compound, space group, system, theory, remark, result, observed
Zr₃S₂Te₂Se₂, P1, "ordered, space group P1, 53% unlike pairs", HSE06+D3(BJ), doubtful: it includes the strain energy of another functional's geometry, formation energy per atom -1.4 eV atom⁻¹, -
NbFeBiSrO₆, R3, "under biaxial strain of -2.25% in the (0001) plane, other dimensions fixed", PBEsol, -, largest atomic spin magnetic moment 3.458 Bohr magnetons; energy difference ΔE with respect to the unstrained lattice 12.93 meV per atom; direction-averaged in-plane stress σip (positive for tension) -7.723 GPa, -
EuRbSe₂, R-3m, -, MVS, -, calculated energy gap 0.0 eV, -
SbCl₅, P2₁/c, -, r²SCAN+D3(BJ), -, average volume per atom 27 Å³/atom, volume 27.27 Å³/atom (diffraction)